[HSE06] Pu2InSi [P4/mmm, no. 123] (remark: not the ground state; doubtful: it relaxed to a cell whose proportions differ from the given one's by over 8%): atomic volume = 24 Å^3/atom
[PBEsol] K4TlInCl6 [C2/m, no. 12], biaxially strained by +1% in the (010) plane: atomic volume = 31 Å^3/atom
[PET-OMat-S+D3(BJ) (machine-learned potential)] C2As2F12N2Te4 [P21/c]: atomic volume = 18 Å^3/atom
[PBEsol] Fe2Co2Cu5Au3 [Cm]: atomic volume = 13 Å^3/atom
[HISS] NiPdCu4Zn6 [I4/mmm]: atomic volume = 13 Å^3/atom
[PBE0] Rb2CsNbO4 [I-42m, no. 121]: atomic volume = 25 Å^3/atom
[mBEEF] CoB [Pnma]: atomic volume = 7 Å^3/atom [experiment: volume = 7.86 Å³/atom (diffraction)]
[PET-OMat-S (machine-learned potential)] HfZr2N [Immm, no. 71], biaxially strained by -0.75% in the (001) plane: atomic volume = 18 Å^3/atom
[mBEEF] β-Li3PO4 [Pmn2_1, no. 31], uniaxially strained by -1% along [100]: atomic volume = 9 Å^3/atom [experiment: unstrained Li3PO4 (Pmn21): volume = 9.72 Å³/atom (diffraction)]
[MACE-MPA-0 (machine-learned potential)] NaBaAgHfS4 [I-4, no. 82]: atomic volume = 27 Å^3/atom
[PET-OMAD-S (machine-learned potential)] ordered YSc0.5In0.5N2 [Cmmm, no. 65]: atomic volume = 13 Å^3/atom
[r2SCAN] Sn3Ge2SiN8 [R3m], +1% uniaxial strain along [1-100]: atomic volume = 11 Å^3/atom
[r2SCAN] BaPtPb [P213]: atomic volume = 32 Å^3/atom
[SevenNet-l3i5 (machine-learned potential)] Mn2Zr2CSn2 [I4/mmm, no. 139]: atomic volume = 17 Å^3/atom
[vdW-DF3-opt2] B2 FeSi, biaxially strained by +1% in the (111) plane: atomic volume = 10 Å^3/atom
[PBEsol] cotunnite-type MgH2: atomic volume = 8 Å^3/atom [experiment: MgH2 (P42/mnm): volume = 10.27 Å³/atom (diffraction)]